Computed values

- HCdOCl [P63mc]: DFT-PBE (remark: without LO-TO splitting) highest Γ-point phonon frequency 3646 cm^-1
- scandium barium copper oxide Sc2Ba2CuO6 [No. 139]: LDA+U density of electronic states g(E) within roughly 0.4 eV on either side of the Fermi level 0.116 states/eV per atom
- B2 NbRu [No. 221]: DFT-PBEsol average volume per atom 15.4 Å^3/atom [expt.: volume = 16.14 Å³/atom (diffraction)]
- BN [No. 42]: DFT (LDA) (remark: doubtful: it includes the strain energy of another functional's geometry) total energy with respect to the P63/mmc structure 0.14 meV atom⁻¹